Calculated properties

Formula & Space group & System & Functional & Remark & Result & experimental value \\
\hline
Ca4Fe2O7 & Cmce & - & PBE+U & - & lattice constant a 12.79 Å; lattice constant b 5.293 Å; lattice constant c 9.970 Å & - \\
β-quartz GeO2 & P6222 & at 4 GPa & DFT-PBEsol & - & calculated band gap 3.5 eV & GeO2 (rutile, P42/mnm) at ambient pressure: band gap 4.68 eV (10 K, optical absorption) \\
InGaAl2S6 & R3 & - & PBE+D3(BJ) & doubtful: it includes the strain energy of another functional's geometry & formation energy -0.9 eV per atom & - \\
γ-GaSe & - & (0001) in-plane biaxial strain of +2% & SevenNet-0+D3(BJ) (machine-learned potential) & - & volume 26 Å³ per atom & unstrained GaSe (P63/mmc): volume 24.24 Å³/atom (diffraction) \\
SnSiO4 & P2 & - & MACE-MPA-0 (machine-learned potential) & - & volume 15 Å³ per atom & - \\
In4NPAs2 & Pm & Pm-type order, 46% pairs of dissimilar atoms & WC & doubtful: it includes the strain energy of another functional's geometry & energy relative to the Pm order with 62% unlike pairs 19.67 meV/atom & - \\
PdNiSi4 & R-3m & - & PET-OMat-S (machine-learned potential) & doubtful: it relaxed to a cell whose proportions differ from the given one's by over 8% & bulk modulus 132 GPa & - \\
Ti3HfCP3 & R3m & -4.5% strain applied along the [0001] axis & DFT-r2SCAN & - & calculated band gap 0.0 eV & - \\
PdSi & Pm-3m & at p = 1.5 GPa & DFT-r2SCAN & - & density of states within about 0.2 eV of the Fermi level 0.306 states/eV per atom; mean Fermi velocity 10.05 10⁵ m/s & - \\
wurtzite InN & P63mc & (10-10) in-plane biaxial strain of -3% & DFT-PBEsol & - & volume 15 Å³ per atom & unstrained InN (P63mc): volume 15.39 Å³/atom (diffraction) \\
Li2Ti7Cr2O19 & C2/m & - & PBE+U & - & volume 12 Å³ per atom & - \\
Cu2ZnO4 & I41/amd & -1% biaxial strain in the (110) plane & CHGNet 0.3.0 (machine-learned potential) & - & energy relative to the unstrained cell 0.226 meV/atom; mean in-plane stress, positive in tension -0.320 GPa & - \\